First-principles data

We ran GFN1-xTB (tight binding) on Pb2SeTe in R-3m (remark: without LO-TO splitting) and found that its highest zone-center phonon is 168 cm-1.

When Sr2ZrRuO6 in C2/m is calculated with MACE-MPA-0 (machine-learned potential), the shear modulus (Hill average) is 54.36 GPa and the Young's modulus (Hill average) is 145.9 GPa.

When AlB$_{2}$Mn$_{2}$ MAB phase in No. 65 (+1% strain along the [100] axis, no transverse cell relaxation) is calculated with DFT (PBE), the density of states within about 0.2 eV of the Fermi level is 0.512 states/eV per atom, the spin polarisation near the Fermi level is 30.40 %, the largest spin moment on one atom is 0.419 μB, the energy relative to the unstrained cell is 1.187 meV/atom and the uniaxial stress, positive in tension is 4.418 GPa. As measured, unstrained AlB2Mn2 (Cmmm) has an ordered moment of 0.71 μB (for Mn, 1.6 K, neutron powder diffraction).

When Nb$_{4}$Se$_{3}$ in No. 166 is calculated with PET-OMat-S (machine-learned potential), the formation energy is -0.2 eV/atom.

When C$_{6}$Ta$_{5}$Ti in No. 164 is calculated with PET-OMat-S (machine-learned potential), the elastic constant C44 is 209.9 GPa, the Poisson's ratio (Hill average) is 0.253, the longitudinal speed of sound in a polycrystal is 6.520 km/s, the transverse speed of sound in a polycrystal is 3.751 km/s and the elastic Debye temperature is 556.4 K.

When RuRhAl2 in Fm-3m is calculated with DFT (PBEsol), the density is 8.174 g/cm³, the mean distance to the nearest neighbour is 2.572 Å, the lattice constant a is 5.940 Å and the mean distance from the Rh site to its 8 nearest neighbours is 2.572 Å.

We ran revTPSS on In2GaAlO6 in R3 (+3% biaxial strain in the (11-20) plane) and found that its calculated band gap is 1.9 eV.

When AlIn$_{2}$O$_{6}$Sc in No. 187 is calculated with DFT (PBE), the electron effective mass is 0.27 m_e.

When rock-salt HfN is calculated with AM05 (remark: without LO-TO splitting), the highest zone-center phonon is 510 cm-1.

We ran PBE+D3(BJ) on LaTe$_{6}$Y in No. 38 (-0.5% equibiaxial strain in (001)) and found that its lattice constant a is 4.308 Å, its lattice constant b is 4.306 Å, its lattice constant c is 25.75 Å, its density is 6.909 g/cm³, its mean distance to the nearest neighbour is 3.117 Å and its shortest distance from Te to its first shell of neighbours is 3.045 Å.

When RuCo3Si4 in R3 (+1% uniaxial strain along [1-100], other dimensions held) is calculated with DFT (PBEsol), the magnetic moment is 0.1 μB/atom.

When Hf$_{2}$NbO$_{8}$Zr in No. 25 (+1.5% uniaxial strain parallel to [100]) is calculated with AM05 (remark: doubtful), the density of states within about 0.4 eV of the Fermi level is 0.257 states/eV per atom.

We ran rev-vdW-DF2 on As$_{2}$Ge$_{2}$Te$_{5}$ in No. 164 (-2% equibiaxial strain in (0001)) and found that its volume is 27 Å³/atom.

When a sheet of TiSn2S6 is calculated with HSE03, the ionization potential is 6.8 eV.

When C$_{2}$Si$_{2}$SnTi in No. 156 is calculated with DFT (r2SCAN), the density of states within about 0.4 eV of the Fermi level is 0.410 states/eV per atom.

We ran DFT (PBE) on GeO$_{6}$Si$_{2}$ in No. 5 (-0.8% uniaxial strain parallel to [001]) and found that its energy relative to the unstrained cell is 0.316 meV/atom and its uniaxial stress, positive in tension is -0.685 GPa.

We ran RPBE on ordered GaSn$_{0.75}$Ge$_{0.25}$ in No. 121 (lattice fixed to that of Ga$_{4}$Sn$_{3}$Pb) (remark: doubtful) and found that its density of states within about 0.2 eV of the Fermi level is 0.472 states/eV per atom.

When CrCdSTe in P3m1 (on the lattice of CrMnSTe) is calculated with DFT (PBE), the density of states within about 0.2 eV of the Fermi level is 0.508 states/eV per atom, the mean Fermi velocity is 2.385 10⁵ m/s, the spin polarisation near the Fermi level is 28.17 % and the largest spin moment on one atom is 2.578 μB.

We ran SevenNet-0 (machine-learned potential) on Ge$_{3}$La$_{2}$Ni$_{4}$Zn$_{3}$ in No. 191 and found that its volume is 17 Å³/atom.

When ordered W$_{0.5}$Mo$_{0.5}$S$_{1.5}$Se$_{0.5}$ in No. 160 (+1.5% equibiaxial strain in (0001)) is calculated with rev-vdW-DF2, the strain normal to the (0001) plane is -0.910 %.

We ran DFT (PBEsol) on GaSc3N4 in P-6m2 and found that its volume is 13 Å³/atom.

When As$_{4}$Re$_{5}$ in No. 87 is calculated with PET-OMAD-S (machine-learned potential), the shear modulus (Hill average) is 54.64 GPa, the Young's modulus (Hill average) is 145.2 GPa, the elastic constant C11 is 174.7 GPa, the elastic constant C12 is 127.0 GPa, the elastic constant C13 is 100.8 GPa and the elastic constant C33 is 272.1 GPa.

We ran SevenNet-0 (machine-learned potential) on Mo$_{3}$TaW$_{3}$ in No. 8 and found that its shear modulus (Hill average) is 38.80 GPa and its Young's modulus (Hill average) is 111.0 GPa.

We ran PET-OMat-S (machine-learned potential) on InN$_{5}$Y$_{4}$ in No. 166 and found that its bulk modulus is 154 GPa.

When low quartz (O$_{2}$Si) is calculated with HSE06+D3(BJ), the calculated smallest direct gap is 7.727 eV. Experiment gives O2Si (P42/mnm) an optical gap of 8.75 eV (single crystal, 290 K, optical absorption threshold).

When hexagonal MoP is calculated with revPBE, the volume is 15 Å³/atom. Measurements on it find a volume of 14.35 Å³/atom (diffraction).

We ran rev-vdW-DF2 on ordered TlGaS$_{0.25}$Se$_{1.75}$ in No. 156 (external pressure of 2 GPa) and found that its volume is 26 Å³/atom.

We ran PET-OMAD-S (machine-learned potential) on B$_{3}$InP$_{4}$ in No. 160 and found that its volume is 14 Å³/atom.

We ran DFT (PBE) on ordered In$_{0.5}$Al$_{0.5}$As$_{0.5}$Sb$_{0.5}$ in No. 160 (-1% uniaxial strain parallel to [0001]) and found that its lattice constant a is 4.405 Å, its lattice constant c is 21.19 Å, its density is 4.735 g/cm³, its mean distance to the nearest neighbour is 2.579 Å, its shortest distance from Sb to its first shell of neighbours is 2.690 Å and its longest distance from Sb to its first shell of neighbours is 2.850 Å.

We ran PBE0@PBE on MgO$_{4}$SnZn$_{2}$ in No. 111 and found that its calculated smallest direct gap is 2.331 eV.

We ran MACE-MPA-0 (machine-learned potential) on ordered Ba$_{0.5}$Ca$_{0.5}$ZrO$_{3}$ in No. 121 and found that its volume is 14 Å³/atom.

We ran TPSS on rutile TiO2 in P42/mnm (+1.5% biaxial strain in the (001) plane, other dimensions held) and found that its calculated smallest direct gap is 2.082 eV. Experiment gives unstrained TiO2 (rutile, P42/mnm) a smallest direct gap of 3.2 eV.